First-principles data

Crystal, Space group, System, Method, Result, experiment
GeSc2Te4, "I-4m2, no. 119", -, DFT (PBEsol), mass density 5.705 g/cm^3; average nearest-neighbor distance 2.884 Å; a 5.828 Å; lattice constant c 11.53 Å; mean bond length between the Sc site and its 6 nearest neighbours 2.902 Å, -
La2Co3, Cmce, +2.4% uniaxial strain along [001], DFT-LDA, density of states N(E) averaged over approximately E_F ± 0.2 eV 0.969 states/eV per atom; degree of spin polarisation around E_F -31.06 %; maximum spin magnetic moment on a single atom 0.887 Bohr magnetons, "unstrained La2Co3 (Cmce): ordered moment = 0.35 μB (powder, for Co, neutron diffraction)"